DFT results

| formula | symmetry | system | functional | remark | result | measured |
|---|---|---|---|---|---|---|
| full-Heusler MnRh2Sb | Fm-3m | - | HSE06 | - | lowest ω_opt(Γ) (< 0 if imaginary) 170.8 1/cm | - |
| Sr2MnSeO6 | I4/m | same cell size and shape as Sr2MnTeO6 | r2SCAN+rVV10 | - | maximum atom-resolved spin moment 2.888 μB | - |
| Ru3Zr2Si | P-3m1 | - | r²SCAN | - | average volume per atom 15.7 Å³/atom | - |
| LaRu2SiAs | I4mm | +0.5% biaxial strain parallel to (001) | optB88-vdW | - | average DOS within approximately ±0.2 eV of the Fermi level 0.434 states/eV per atom; energy relative to the unstrained structure 0.763 meV atom⁻¹; mean in-plane normal stress in the tension-positive convention 1.378 GPa | - |
| BaAu2Sb2 | P2_1/m | - | HSE03+SOC | - | average volume per atom 26.5 Å³/atom | - |
| SiGeN2 | Pmn2_1 | - | PET-OMat-S (machine-learned potential) | - | E_f -0.46 eV atom⁻¹ | - |
| HfPtGa2 | Cmcm | - | MACE-MPA-0 (machine-learned potential) | - | Voigt–Reuss–Hill shear modulus 58.18 GPa; Hill-averaged Young's modulus 155.7 GPa; highest zone-center phonon frequency of the computed cell 230.5 1/cm; Poisson's ratio (Voigt–Reuss–Hill average) 0.338; polycrystalline longitudinal sound velocity 4.334 km s⁻¹; polycrystalline transverse sound velocity 2.143 km s⁻¹ | - |
| silver orthoarsenate (Ag3AsO4) | P-43n | +2% biaxial strain parallel to (001) | M06-SX | - | calculated lowest direct bandgap 1.669 eV | unstrained Ag3AsO4 (P-43n): band gap = 1.6 eV (powder) |
| ZrVRu2 | P4/mmm | - | PBEsol | - | Poisson's ratio (Voigt–Reuss–Hill average) 0.400; polycrystalline longitudinal sound velocity 5.520 km s⁻¹; polycrystalline transverse sound velocity 2.256 km s⁻¹; Debye temperature from elastic constants 308.2 K | - |
| BFO (BiFeO3) | Pm | - | CHGNet 0.3.0 (machine-learned potential) | not the ground state; without LO-TO splitting | highest optical phonon frequency at Γ 481 1/cm | BiFeO3 (R3c): highest zone-centre phonon = 598.84 cm⁻¹ (E mode, highest Raman-active mode) |
| SnSi3 | Pmmn | - | HSE06 | without LO-TO splitting | highest optical phonon frequency at Γ 506 1/cm | - |
| Ti2Ge3C5 | P3m1 | on the lattice of Ti2Si3C5 | PBEsol | - | calculated bandgap energy 0.92 eV | - |
| CaMg2Cu3 | P4/mmm | - | PET-OMat-S (machine-learned potential) | - | lowest ω_opt(Γ) (< 0 if imaginary) 87.20 1/cm | - |
| CuAuSn | I4/mmm | uniaxial strain ε = +3% along [110] | r²SCAN | - | mean strain normal to the load axis -0.979 % | - |
| NaGeN | P6_3mc | - | PBEsol | - | E_f -0.24 eV atom⁻¹ | - |
| RbScC2S5O | P1 | - | r²SCAN | - | average volume per atom 22.4 Å³/atom | - |
| TiWZn4 | P4/mmm | - | HSE06 | - | average volume per atom 14.8 Å³/atom | - |
| Pb5S4Te | R-3m | +2% biaxial strain parallel to (11-20) | PET-OMat-S (machine-learned potential) | - | average volume per atom 29.3 Å³/atom | - |
| Hg5Zn2Se7 | I-4m2 | - | PBEsol | - | calculated bandgap energy 0.00 eV | - |
| HfNbCu2Si4 | P4mm | - | PBEsol | - | average DOS within approximately ±0.2 eV of the Fermi level 0.195 states/eV per atom; Voigt–Reuss–Hill shear modulus 109.1 GPa; Hill-averaged Young's modulus 267.2 GPa; elastic stiffness constant C11 284.1 GPa; elastic stiffness constant C12 118.5 GPa; elastic stiffness constant C13 104.7 GPa | - |
| K2NaZnF6 | Fm-3m | - | r²SCAN | - | average volume per atom 14.1 Å³/atom | - |
| SrAgGe3 | I4mm | - | PBEsol | - | average DOS within approximately ±0.2 eV of the Fermi level 0.280 states/eV per atom; elastic stiffness constant C11 70.63 GPa; elastic stiffness constant C12 76.55 GPa; elastic stiffness constant C13 51.72 GPa; elastic stiffness constant C33 98.14 GPa; elastic stiffness constant C44 34.59 GPa | - |
| Hg3S2Se | Cmc2_1 | - | EV93 | - | calculated bandgap energy 0.00 eV | - |
| Ra2YBiO6 | C2/m | - | r²SCAN | doubtful | E_f -2.62 eV atom⁻¹ | - |